Computed values

β-CoO2H2
functional: hybrid DFT (HSE06)
volume per atom: 8 Å3/atom

MnSrO3 (R-3m, rhombohedral)
functional: r²SCAN+U
volume per atom: 14 Å3/atom
lab value: MnSrO3 (P63/mmc): volume = 11.64 Å³/atom (diffraction)

BOF (P21)
functional: r²SCAN+D4
volume per atom: 11 Å3/atom

CuAgCs2Br6 (C2/m, monoclinic)
functional: HSEsol
volume per atom: 32 Å3/atom

Mn12F23 (Imm2, orthorhombic)
functional: r²SCAN+U+rVV10
volume per atom: 13 Å3/atom

PtScGe (P-6m2, hexagonal), spin polarisation off
functional: DFT (r2SCAN)
volume per atom: 17 Å3/atom

perovskite GaLuO3 (Pnma, orthorhombic)
functional: DFT (r2SCAN)
volume per atom: 11 Å3/atom

Li3BeO5P (Pna2_1, orthorhombic)
functional: DFT (r2SCAN)
volume per atom: 9 Å3/atom

Co2TlSbO6 (Cmcm, orthorhombic)
functional: DFT (r2SCAN)
volume per atom: 15 Å3/atom

Mg3N2 (P-3m1)
functional: r²SCANh
volume per atom: 11 Å3/atom

Rb2NaVO4 (Cmc21)
functional: DFT (r2SCAN)
volume per atom: 19 Å3/atom

Ir5OsBaP2 (P4/mmm, tetragonal)
functional: DFT (PBE)
volume per atom: 18 Å3/atom

damiaoite (In2Pt), spin polarisation off
functional: DFT (r2SCAN)
volume per atom: 22 Å3/atom
lab value: In2Pt (Fm-3m): volume = 21.48 Å³/atom (diffraction)

DyScS3 (R32)
functional: DFT (r2SCAN)
volume per atom: 23 Å3/atom

Ba4XeF14 (I4, tetragonal)
functional: hybrid DFT (HSE06)
volume per atom: 17 Å3/atom

URhGa2 (Cmcm)
functional: DFT (r2SCAN)
volume per atom: 18 Å3/atom

In3Mg (R-3m, rhombohedral)
functional: DFT (PBE)
volume per atom: 26 Å3/atom

SnNiKO4 (P2/c, monoclinic)
functional: DFT (r2SCAN)
volume per atom: 14 Å3/atom

Th2Te2BrCl3 (Cm, monoclinic)
functional: r²SCAN+rVV10
volume per atom: 31 Å3/atom

CuNiMn2As2 (P-4m2, tetragonal)
functional: DFT (r2SCAN)
volume per atom: 16 Å3/atom

Li3SbS4 (I-42m, tetragonal)
functional: r²SCANh
volume per atom: 22 Å3/atom

CsAsF4 (P-42_1m, tetragonal)
functional: DFT (r2SCAN)
volume per atom: 21 Å3/atom
lab value: CsAsF4 (P21): volume = 21.10 Å³/atom (diffraction)

CrBeO4 (I-4, tetragonal)
functional: DFT (r2SCAN)
volume per atom: 15 Å3/atom

HgBaSe2 (Pa-3, cubic)
functional: r²SCAN+rVV10
volume per atom: 33 Å3/atom
lab value: HgBaSe2 (Pmc21): volume = 30.76 Å³/atom (153 K, diffraction)